When a neutral vacant vanadium site in VTaO₄ (C2/m) (36-atom simulation cell) is calculated with DFT-r2SCAN (remark: doubtful), the calculated widest gap in the density of states around EF is 1.532 eV. When a neutral Ge-on-Si antisite (site 1 of 4) in ordered Ge₀.₁₂₅Si₀.₈₇₅ (P-4m2) (64-atom simulation cell) is calculated with DFT-HSE06, the calculated widest gap in the density of states around EF is 1.101 eV and the calculated HOMO-LUMO gap is 1.101 eV. When Ag substituting for Cu in YCuSnS3 (Ama2) (1 in 6) is calculated with HSEsol, the calculated widest gap in the density of states around EF is 2.005 eV and the calculated HOMO-LUMO gap is 2.005 eV. When a neutral Ag interstitial in LiCa₂AgCl₆ (R3) (30-atom simulation cell) is calculated with DFT-HSE06, the calculated widest gap in the density of states around EF is 3.557 eV and the calculated HOMO-LUMO gap is 0.000 eV. We ran DFT (LDA) on a neutral vacant Al site (site 4 of 5) in InGaAl₅P₇ (R3m) (42-atom simulation cell) and found that its calculated widest gap in the density of states around EF is 0.851 eV and its calculated HOMO-LUMO gap is 0.000 eV. When Ca on the Mg site in wurtzite magnesium telluride (1/18 substitution) is calculated with PBEsol+D3(BJ), the calculated widest gap in the density of states around EF is 2.236 eV and the calculated HOMO-LUMO gap is 2.236 eV. Measurements on undoped MgTe (β, wurtzite, P63mc) find a band gap of 3.49 eV (direct). When F on the O site (site 3 of 3) in Ca₃SiO₅ (tricalcium silicate) (P6₃mc) (1/20 substitution) is calculated with DD-r2SCANH, the calculated widest gap in the density of states around EF is 2.880 eV, the calculated HOMO-LUMO gap is 2.832 eV, the net spin magnetic moment per cell is 1 Bohr magnetons and the largest atomic spin magnetic moment is 0.071 Bohr magnetons. When a neutral vacant Al site (site 3 of 3) in InAl₅P₆ (C222) (24-atom simulation cell) is calculated with PBEsol0 (remark: doubtful: a hybrid seldom loses a moment, so this one has probably kept a false state from its start), the calculated widest gap in the density of states around EF is 1.461 eV, the calculated HOMO-LUMO gap is 0.000 eV, the net spin magnetic moment per cell is 0.000 Bohr magnetons and the largest atomic spin magnetic moment is 0.000 Bohr magnetons. When Ra₂MgSb₂ (Ibam) is calculated with r2SCAN+rVV10, the calculated widest gap in the density of states around EF is 1.006 eV and the calculated HOMO-LUMO gap is 1.006 eV. When Cl on the F site in Sr₃SeF₃ (R-3) (1/12 substitution) is calculated with B3LYP, the calculated widest gap in the density of states around EF is 2.353 eV and the calculated HOMO-LUMO gap is 1.843 eV. We ran TASK on a neutral O interstitial in Hg₂Zn₂OF₆ (Fd-3m) (44-atom simulation cell) and found that its calculated widest gap in the density of states around EF is 1.777 eV and its calculated HOMO-LUMO gap is 1.777 eV. When ordered AlAs₀.₆Sb₀.₄ (Cm) is calculated with DFT-PBEsol, the calculated widest gap in the density of states around EF is 0.981 eV and the calculated HOMO-LUMO gap is 0.981 eV. When Sn on the Zn site in ilmenite-type zinc metagermanate (R-3) (1/8 substitution) is calculated with DD-RSH-CAM, the calculated widest gap in the density of states around EF is 3.223 eV and the calculated HOMO-LUMO gap is 2.876 eV. When AgInSeO₅ (C2/c) is calculated with B1WC, the calculated widest gap in the density of states around EF is 1.958 eV and the calculated HOMO-LUMO gap is 1.958 eV. When As on the Si site (site 2 of 4) in ordered Sn₀.₄Ge₀.₂Si₀.₄ (P1) (1/12 substitution) is calculated with DFT-HSE06, the calculated widest gap in the density of states around EF is 0.594 eV and the calculated HOMO-LUMO gap is 0.000 eV. When Ti on the In site (6-fold site) in ordered Mg₀.₅Cd₀.₅In₂O₄ (C2/m) (1/8 substitution) is calculated with DFT-HSE06, the calculated widest gap in the density of states around EF is 1.920 eV and the calculated HOMO-LUMO gap is 0.000 eV. When Ag on the Zn site in ZnSeO₃ (zinc selenite) (Pnma) (1/8 substitution) is calculated with DSH, the calculated widest gap in the density of states around EF is 3.307 eV, the calculated HOMO-LUMO gap is 2.716 eV, the net spin magnetic moment per cell is 1 Bohr magnetons and the largest atomic spin magnetic moment is 0.581 Bohr magnetons. We ran DFT-HSE06 on ZnGa₄As₄S (R3m) and found that its calculated widest gap in the density of states around EF is 1.475 eV and its calculated HOMO-LUMO gap is 1.475 eV. We ran DFT-PBEsol on a neutral vacant Na site in ordered Na₀.₅Li₀.₅BeP (P-3m1) (54-atom simulation cell) and found that its calculated widest gap in the density of states around EF is 1.528 eV and its calculated HOMO-LUMO gap is 0.000 eV. When Li₄CuCl₅ (R3m) is calculated with AM05, the calculated widest gap in the density of states around EF is 1.905 eV and the calculated HOMO-LUMO gap is 1.905 eV. When P on the As site (site 1 of 3) in ScAs₃S₆ (P2₁/m) (1/12 substitution) is calculated with HSE06+D3(BJ) (remark: doubtful: the cells may differ in a second way, such as a distortion that only some of them made, so their differences needn't come from the stated change), the calculated widest gap in the density of states around EF is 1.272 eV and the calculated HOMO-LUMO gap is 1.272 eV. When As on the S site (next to 4 Cd) in ordered Cd₀.₇₅Zn₀.₂₅S₀.₅Te₀.₅ (Pm) (1/8 substitution) is calculated with DFT-r2SCAN, the calculated widest gap in the density of states around EF is 1.050 eV and the calculated HOMO-LUMO gap is 0.000 eV. We ran DFT-r2SCAN on a neutral H vacancy in K2H6SnO6 (R-3) (60-atom cell) (remark: doubtful) and found that its calculated widest gap in the density of states around EF is 2.694 eV. When Cd on the Ga site (site 3 of 3) in ScCu₄Ga₃O₈ (P2/m) (1/6 substitution) is calculated with HSEsol, the calculated widest gap in the density of states around EF is 1.839 eV, the calculated HOMO-LUMO gap is 0.000 eV, the net spin magnetic moment per cell is 1 Bohr magnetons and the largest atomic spin magnetic moment is 0.280 Bohr magnetons. We ran B3PW91 on a neutral vacant Sn site in La₂PbSnO₆ (R3) (40-atom simulation cell) and found that its calculated widest gap in the density of states around EF is 2.407 eV and its calculated HOMO-LUMO gap is 2.407 eV. When a neutral Te interstitial in CsLuTe2 (R-3m) (28-atom cell) is calculated with DD-r2SCANH, the calculated widest gap in the density of states around EF is 2.742 eV and the calculated HOMO-LUMO gap is 2.742 eV. We ran DFT-HSE06 on a neutral vacant Cd site (next to 1 Se and 3 Te) in Cd₄Hg₂Se₃Te₃ (Pm) (24-atom simulation cell) and found that its calculated widest gap in the density of states around EF is 0.723 eV and its calculated HOMO-LUMO gap is 0.000 eV. We ran DFT-HSE06 on In on the Hf site in orthorhombic perovskite strontium hafnate (Pnma) (1/8 substitution) and found that its calculated widest gap in the density of states around EF is 5.373 eV, its calculated HOMO-LUMO gap is 0.000 eV, its net spin magnetic moment per cell is 1 Bohr magnetons and its largest atomic spin magnetic moment is 0.146 Bohr magnetons. Experimentally, SrHfO3 (Pnma) has a band gap of 6.1 eV (film, spectroscopic ellipsometry). We ran r2SCAN+SOC on α-quartz silica and found that its calculated widest gap in the density of states around EF is 6.598 eV and its calculated HOMO-LUMO gap is 6.598 eV. When SiO2 (P3221) is measured, the band gap is 9.0 eV (quartz, approximate). We ran GW (G0W0@HSE06) on a neutral Br vacancy in K3OBr (P4/mbm) (30-atom cell) (remark: doubtful) and found that its calculated widest gap in the density of states around EF is 1.654 eV. We ran DFT-HSE06 on BaIn2S2Se2 (Cccm) and found that its calculated widest gap in the density of states around EF is 3.011 eV and its calculated HOMO-LUMO gap is 3.011 eV. We ran M05-2X on Hg on the Zn site (site 3 of 4) in ordered ZnS₀.₈₇₅Se₀.₁₂₅ (P-4m2) (Hg doping level: 12.5%) and found that its calculated widest gap in the density of states around EF is 4.662 eV and its calculated HOMO-LUMO gap is 4.662 eV.